We ran PBEsol on GeO2 in I41/amd and found that its relative energy E$_{rel}$ (reference: P3221 structure) is -11.73 meV per atom.
When B$_6$P$_5$N in Cm ([100]–[010] shear strain: +1.5%) is calculated with r2SCAN (remark: doubtful), the CBM effective mass is 0.39 m0.
We ran PBE on Fe$_2$PtNi$_5$ in Pmmm (ε$_{biax}$ = -3% in the (001) plane) and found that its longest center-to-vertex distance in the Ni coordination polyhedron is 2.617 Å and its relative change in the (001) interplanar spacing is 3.381 %.
When reidite (zirconium(IV) silicate) in I4$_1$/a (ε$_{biax}$ = +1% in the (100) plane) is calculated with PBE0@PBE, the calculated E$_g$^dir is 7.207 eV.
We ran HSE06@PBE on GaAlN$_2$ in P3m1 (ε$_{biax}$ = +2% in the (0001) plane) and found that its calculated E$_g$ is 3.92 eV.
When Al$_2$PSb in R3m (ε$_{biax}$ = -2% in the (0001) plane) is calculated with PBEsol, the relative change in the (0001) interplanar spacing is 1.104 %.
We ran PBEsol on Co$_3$NiSi$_8$ in C2/m (+1% biaxial (001) strain at constant perpendicular cell length) and found that its mean distance to the closest neighbouring atom is 2.308 Å, its d$_{min}$(Ni–first shell) is 2.337 Å and its longest center-to-vertex distance in the Ni coordination polyhedron is 2.347 Å.
When Bi$_2$OTe$_2$ in P4/nmm is calculated with GW (G0W0 from PBE), the calculated E$_g$ is 0.92 eV.
We ran GFN1-xTB (tight binding) on NbPtS$_4$ in P2/m and found that its average DOS within approximately ±0.2 eV of the Fermi level is 0.912 states/eV per atom.
In experiments on unstrained RuAl (Pm-3m), the volume is 13.39 Å³/atom (diffraction). When CsCl-type ruthenium monoaluminide (ε$_{biax}$ = +2.4% in the (001) plane) is calculated with PBE, the average volume per atom is 13.9 Å³/atom.
We ran PBEsol on La$_2$YAl$_3$O$_9$ in P4/mmm (remark: doubtful) and found that its hole effective mass m$_h$* harmonically averaged over directions is 1.387 m0.
When TaMo5 in P2/m is calculated with LDA, the ⟨d$_{NN}$⟩ (Mo site, 8-fold coordination) is 2.714 Å.
We ran PW91 on a sheet of V2Se3S and found that its calculated E$_g$ is 0.00 eV.
When NbNiSi$_4$ in Amm2 (at a pressure of 4 GPa) is calculated with PET-MAD-S 1.6 (machine-learned potential) (remark: doubtful: it relaxed to a cell whose proportions differ from the given one's by over 8%), the average volume per atom is 13.0 Å³/atom.
When SnSi$_5$C$_4$Ge$_2$ in R3 is calculated with MACE-MPA-0 (machine-learned potential) (remark: without LO-TO splitting), the highest Γ-point phonon frequency is 601 cm⁻¹.
When GeSi$_2$C$_2$Sn in P3m1 is calculated with LDA (remark: doubtful: it includes the strain energy of another functional's geometry), the formation enthalpy is 0.09 eV atom⁻¹.
We ran PBE on a nanosheet of ZrSeTe (ε$_{biax}$ = -1.5% in plane) (remark: doubtful) and found that its WF is 4.88 eV.
We ran HSE06@PBE on Ca$_3$WO$_6$ (tricalcium tungstate) in R-3 (ε$_{biax}$ = +2% in the (0001) plane) and found that its calculated E$_g$^dir is 5.130 eV.
When KBiGe$_2$O$_6$ in I-42m is calculated with HSEsol, the calculated E$_g$ is 2.59 eV.
When Ba$_2$PbSnO$_6$ in P4/mmm (uniaxial [100] strain of +1.5%) is calculated with PBE (remark: doubtful), the average DOS within approximately ±0.2 eV of the Fermi level is 0.063 states/eV per atom.
When AlGa2SbAs2 in P3m1 is calculated with r2SCAN (remark: doubtful: the gap is so narrow that the bands may be inverted), the CBM effective mass is 0.07 m0.
We ran SevenNet-l3i5 (machine-learned potential) on Pb2HfTiO6 in Pmm2 (+2% uniaxial strain along [010]) and found that its average volume per atom is 14.0 Å³/atom.
We ran PET-OMAD-S (machine-learned potential) on B2NP in P-4m2 and found that its formation enthalpy is -0.38 eV atom⁻¹.
We ran PBE on CoNiCu in P3m1 (uniaxial [1-100] strain of -2%) and found that its average volume per atom is 11.1 Å³/atom.